TaNbSi2 (R-3m)
functional: PBE
volume: 17.1 A^3/atom

ordered CuIn<sub>0.75</sub>Ga<sub>0.25</sub>O<sub>2</sub> (C2/m, No. 12)
functional: LDA
formation energy per atom: -1.33 eV per atom

Pt<sub>2</sub>Pd<sub>3</sub>Ge<sub>2</sub>Sn<sub>3</sub> (P3m1, No. 156), at 6 gigapascals
functional: PBEsol
density of states within about 0.2 eV of the Fermi energy: 0.444 states/eV per atom

In8TeSeS6 (Cm), -0.5% biaxial strain in the (010) plane
functional: PET-OMat-S (machine-learned potential)
volume: 28.0 A^3/atom

LiBiO3 (R-3c)
functional: PBEsol
effective mass of electrons: 0.54 m₀

LiYAgP2 (Pmmm)
functional: PET-MAD-S 1.6 (machine-learned potential)
remark: doubtful: it relaxed to a cell whose proportions differ from the given one's by over 8%; without LO-TO splitting
highest optical phonon frequency at Γ: 414 cm^-1

MnFe<sub>3</sub> (Pm-3m, No. 221)
functional: MEAM (force field)
remark: without LO-TO splitting
highest optical phonon frequency at Γ: 218 cm^-1

ordered AlSe<sub>0.5</sub>S<sub>0.5</sub> (P-3m1, No. 164)
functional: HSE06@PBE
calculated band gap: 1.94 eV

Ni<sub>5</sub>Zn<sub>2</sub>Al<sub>3</sub> (P4/mmm, No. 123), +2% (100) biaxial strain
functional: r2SCAN
density of states within about 0.2 eV of the Fermi energy: 0.454 states/eV per atom

Sr<sub>3</sub>SiSe (P3m1, No. 156), at 4 gigapascals
functional: PET-OMat-S (machine-learned potential)
remark: without LO-TO splitting
highest optical phonon frequency at Γ: 309 cm^-1

W3MoO12 (P4/mmm), -2% uniaxial strain along [100]
functional: PBEsol
c lattice constant: 3.809 angstrom
ρ<sub>calc</sub>: 6.442 g/cc
average nearest-neighbor distance: 1.882 angstrom
d<sub>min</sub>(Mo–first shell): 1.855 angstrom
first-shell Mo bond distance (max.): 1.905 angstrom
mean transverse strain ε<sub>trans</sub>: 0.146 %

ordered W<sub>0.5</sub>Mo<sub>0.5</sub>Se<sub>2</sub>, 2D form, biaxially strained in plane by +1.2%
functional: PBEsol
electron affinity: 3.85 eV

Sr<sub>2</sub>TiNbO<sub>6</sub> (P4/mmm, No. 123)
functional: MACE-MPA-0 (machine-learned potential)
lowest optical phonon frequency at Γ (imaginary shown as negative): 72.77 cm^-1

calcite-type VBO<sub>3</sub> (R-3c, No. 167), -0.5% (0001) biaxial strain
functional: PBE
ε<sub>⊥</sub> (normal to the (0001) plane): 0.528 %

ordered ZnSi<sub>0.5</sub>Ge<sub>0.5</sub>Sb<sub>2</sub> (Pc, No. 7)
functional: MACE-MPA-0 (machine-learned potential)
bulk modulus: 49 GPa

Al2B3As5 (R3m)
functional: PET-OMat-S (machine-learned potential)
formation energy per atom: 0.00 eV per atom

Ba<sub>2</sub>ScSbO<sub>6</sub> (P4/mmm, No. 123)
functional: PBEsol
calculated lowest direct bandgap: 0.805 eV
experiment: Ba2ScSbO6 (Fm-3m): band gap 4.2 eV (powder, diffuse reflectance)

Fe<sub>6</sub>PdNi (P4/mmm, No. 123)
functional: r2SCAN
density of states within about 0.2 eV of the Fermi energy: 0.666 states/eV per atom
spin polarization near the Fermi level: -62.68 %
largest atomic spin magnetic moment: 2.972 μB

θ-TaN (P-6m2)
functional: r2SCAN
electronic density of states at the Fermi level N(E<sub>F</sub>): 0.027 states/eV per atom

ordered Sn<sub>0.2</sub>Ge<sub>0.8</sub>Se<sub>0.2</sub>Te<sub>0.8</sub> (Cm, No. 8)
functional: HSE06@PBE
calculated lowest direct bandgap: 0.703 eV

WTaSe<sub>3</sub>Te (P3m1, No. 156), ε<sub>biax</sub> = +2.4% in the (0001) plane, all other strains zero
functional: rev-vdW-DF2
average nearest-neighbor distance: 2.628 angstrom
d<sub>min</sub>(Se–first shell): 2.578 angstrom
first-shell Se bond distance (max.): 2.623 angstrom

1T-HfSe<sub>2</sub>, ε<sub>biax</sub> = +3% in the (0001) plane, all other strains zero
functional: rev-vdW-DF2
remark: without LO-TO splitting
highest optical phonon frequency at Γ: 201 cm^-1

GaBP<sub>2</sub> (P-4m2, No. 115)
functional: HSEsol
calculated lowest direct bandgap: 1.434 eV

AsTaF8 (Cmmm), at 1 GPa
functional: optB88-vdW
remark: doubtful: the result may have an error that comes from the set-up or the analysis
effective mass of electrons: 1.74 m₀